First-principles data

crystal & space group & system & method & remark & result & experiment \\
\hline
PbGeSe3 & R3m & - & TPSS & - & electronic DOS in a window of about ±0.2 eV centered on the Fermi energy 0.451 states/eV per atom & - \\
ordered In0.25Ga0.25Al0.5N & Cm & - & HSE06 hybrid DFT & - & calculated band gap 2.96 eV & - \\
TiHfCN & R3m & with the lattice vectors of HfZrCN & DFT (PBE) & - & electronic DOS in a window of about ±0.2 eV centered on the Fermi energy 0.367 states/eV per atom; average electron speed at the Fermi level 5.537 10⁵ m/s & - \\
LuScO3 & I4/mcm & - & vdW-DF-cx & - & E_form -3.20 eV per atom & - \\
AlGa2As3 & Imm2 & under biaxial strain of -1% in the (001) plane & DFT (PBEsol) & - & average volume per atom 22.5 A^3/atom & - \\
C15 yttrium dialuminide & - & - & r2SCAN meta-GGA & - & average volume per atom 20.2 A^3/atom & - \\
BiNaRb2F6 & P4/mmm & - & HSE06@PBE & - & calculated band gap 4.48 eV & - \\
gallium antimonide & - & [110] axis strained by +3%, remaining dimensions unchanged & DFT (PBE) & - & strain energy 6.579 meV/atom; uniaxial stress (tension positive) 2.409 GPa & - \\
NaBiO3 & C2/m & - & r2SCAN meta-GGA & - & electron effective mass m* 0.39 m0 & - \\
Ti2PbSrO6 & Imm2 & +3% strain applied along the [001] axis & DFT (PBE) & - & unit-cell parameter a 5.664 angstrom; b 7.751 angstrom; c-axis lattice parameter 5.892 angstrom; crystallographic density Dx 6.247 g/cm³; avg. NN distance rNN 1.999 angstrom; shortest Pb–neighbor distance in the first coordination shell 2.486 angstrom & - \\
cubic vacancy-ordered double perovskite rubidium hexaiodostannate & - & - & mBJ & - & calculated band gap 0.81 eV & - \\
WTiLi2O6 & P4/mmm & - & HSE03 & - & calculated band gap 1.14 eV & - \\
Pr2O3 & P-3m1 & +1% uniaxial strain along [0001] & DFT (PBEsol) & - & calculated band gap 0.00 eV & unstrained Pr2O3 (hexagonal, P-3m1): band gap = 3.8 eV \\
Al2GaBN4 & Pm & - & PET-OMAD-S (machine-learned potential) & - & lowest zone-centre optic mode frequency (negative when imaginary) 93.57 cm-1 & - \\
sodium niobium oxide & Amm2 & - & DFT (PBEsol) & - & average volume per atom 12.4 A^3/atom & NaNbO3 (Pbcm): volume = 11.88 Å³/atom (diffraction) \\
gallium(III) phosphide & - & - & PET-MAD-S 1.6 (machine-learned potential) & - & energy relative to the R-3m phase -130.9 meV/atom & - \\
HfLa2CaO6 & P21/c & - & DFT-LDA & - & electron effective mass m* 1.87 m0 & - \\
copper chromium disulfide & R3m & under biaxial strain of -2% in the (0001) plane & DFT (PBEsol) & - & out-of-plane strain normal to (0001) 1.466 % & - \\
NbTiGe2 & Amm2 & - & DFT (PBEsol) & - & electronic DOS g(EF) 0.457 states/eV per atom; average electron speed at the Fermi level 5.609 10⁵ m/s & - \\
Ti2Nb3CN4 & Immm & - & optB88-vdW & - & electronic DOS in a window of about ±0.2 eV centered on the Fermi energy 0.425 states/eV per atom & - \\
ordered NdAl0.5Ga0.5O3 & R-3 & - & DFT (PBEsol) & - & unit-cell parameter a 5.392 angstrom; c-axis lattice parameter 12.96 angstrom; crystallographic density Dx 7.344 g/cm³; avg. NN distance rNN 1.989 angstrom; shortest O–neighbor distance in the first coordination shell 1.891 angstrom; largest O–ligand distance in the first coordination shell 1.963 angstrom & - \\
ordered Ga0.75Al0.25As & P3m1 & - & DFT-LDA & - & hole effective mass mh* harmonically averaged over directions 0.119 m0 & - \\
Sn4AgAu3 & R3 & under biaxial strain of -0.5% in the (0001) plane & PET-OMAD-S (machine-learned potential) & - & average volume per atom 21.1 A^3/atom & - \\
stannite-type HgCu2GeS4 & - & +2.25% (001) biaxial strain, out-of-plane dimension fixed & r2SCAN meta-GGA & without LO-TO splitting & highest optical phonon frequency at Γ 347 cm-1 & - \\
ordered Sn0.125Si0.375Ge0.5 & P-43m & under biaxial strain of +1% in the (001) plane & HSE06@PBE & - & calculated band gap 0.63 eV & - \\
GaIn2PSb2 & P3m1 & - & DFT-LDA & - & K0 55 GPa & - \\
nickel(II) carbonate & R-3c & - & DFT (PBEsol) & - & lowest zone-centre optic mode frequency (negative when imaginary) 217.5 cm-1 & - \\
ordered Hf0.25Ti0.25Zr0.5O2 & C222 & - & DFT (PBE) & doubtful & hole effective mass mh* harmonically averaged over directions 2.977 m0 & - \\
MnFe6Pt & Cmmm & - & PET-OMat-S (machine-learned potential) & - & Hill shear modulus 66.95 GPa; E_VRH 175.9 GPa; Poisson's ratio (Voigt–Reuss–Hill average) 0.314; polycrystalline longitudinal elastic wave velocity vl 4.954 km/s; speed of sound (shear waves, polycrystal) 2.579 km/s; Debye characteristic temperature from elastic data 374.6 K & - \\
AuAgZn2 & Fm-3m & +2.4% biaxial strain in the (001) plane & DFT (PBEsol) & - & electronic DOS in a window of about ±0.2 eV centered on the Fermi energy 0.237 states/eV per atom; average electron speed at the Fermi level 14.17 10⁵ m/s; average in-plane stress (σxx + σyy)/2 (tensile > 0) 0.976 GPa & - \\
tetragonal γ-lithium metaaluminate & - & +1.6% (001) biaxial strain, out-of-plane dimension fixed & DFT (PBEsol) & - & lowest zone-centre optic mode frequency (negative when imaginary) 123.7 cm-1; average high-frequency dielectric constant 2.769; directionally averaged long-wavelength refractive index 1.664; linear birefringence (e-ray index minus o-ray index) -0.022 & unstrained LiAlO2 (γ, P41212): refractive index = 1.6014 (single crystal, at 633 nm, along c) \\
BiMn2CuTe4 & Cm & under biaxial strain of +4.5% in the (010) plane & DFT-LDA & - & highest spin moment of any atom 4.595 μB & - \\